First-principles data

GGA-PBEsol run on ferroelectric lithium tantalate in R3c, +1.5% uniaxial strain along [11-20] (remark: doubtful) finished: hole mass (harmonic mean over directions) = 2.132 m_e
GGA-PBE run on rhombohedral Li2ZrMoO6 (lithium zirconium molybdenum oxide) in R3, at 2.5 GPa finished: hole mass (harmonic mean over directions) = 2.068 m_e
GGA-PBE run on cubic LiPt7 intermetallic in Fm-3m, -0.8% uniaxial strain along [110] finished: density of states within about 0.2 eV of the Fermi level = 1.145 states/eV per atom, energy relative to the unstrained cell = 0.746 meV/atom, uniaxial stress, positive in tension = -2.012 GPa
MACE-MPA-0 (machine-learned potential) run on trigonal MnPtNi intermetallic in P3m1 (remark: not the ground state; without LO-TO splitting) finished: highest zone-center phonon = 248 cm⁻¹
PET-OMAD-S (machine-learned potential) run on rhombohedral Sn2Pb5S5Se2 in R3m finished: bulk modulus = 53 GPa
GGA-PBEsol run on rhombohedral CaHfAs2 (calcium hafnium arsenide) in R-3m, +1% biaxial strain in the (0001) plane, other dimensions held finished: calculated band gap = 0.0 eV
MACE-MPA-0 (machine-learned potential) run on Hf2Mo2CN in Cmmm, +2% biaxial strain in the (010) plane finished: volume = 15 Å³ per atom
PET-MAD-S 1.6 (machine-learned potential) run on orthorhombic GaInPSb in Pmm2, -1.6% biaxial strain in the (010) plane finished: lowest optical phonon at the zone centre (negative if imaginary) = 61.06 cm⁻¹
HSE06@PBE run on rhombohedral BaSrZr2O6 (barium strontium zirconium oxide) in R3m finished: calculated band gap = 5.2 eV
MACE-MPA-0 (machine-learned potential) run on hexagonal diamond Si in P63/mmc, -0.75% biaxial strain in the (0001) plane finished: energy relative to the unstrained cell = 1.508 meV/atom, mean in-plane stress, positive in tension = -1.586 GPa
GGA-PBEsol run on AuInO2 in P3m1 finished: density of states within about 0.2 eV of the Fermi level = 0.394 states/eV per atom, mean Fermi velocity = 2.607 10⁵ m/s
rSCAN run on Ti2V2Si3Ge in Pm, +2.4% uniaxial strain along [100], other dimensions held finished: density of states within about 0.2 eV of the Fermi level = 0.655 states/eV per atom
GGA-PBE run on NiAs-type iron(II) sulfide, on the lattice of FeSe finished: calculated band gap = 0.0 eV; vs expt.: unstrained FeS (hexagonal troilite, P-62c): band gap 0.04 eV
GGA-PBEsol run on orthorhombic Ge2ScSb3Se8 in C222 finished: lattice constant a = 7.907 Å, lattice constant b = 11.07 Å, lattice constant c = 7.916 Å, density = 5.692 g/cm³, mean distance to the nearest neighbour = 2.735 Å
PET-MAD-S 1.6 (machine-learned potential) run on tetragonal ScYN2 (scandium yttrium nitride) in P4/mmm finished: bulk modulus = 162 GPa
GGA-PBE run on tetragonal PbSnSi2Ge4 in I-4, -1% biaxial strain in the (001) plane finished: energy relative to the unstrained cell = 1.603 meV/atom, mean in-plane stress, positive in tension = -0.979 GPa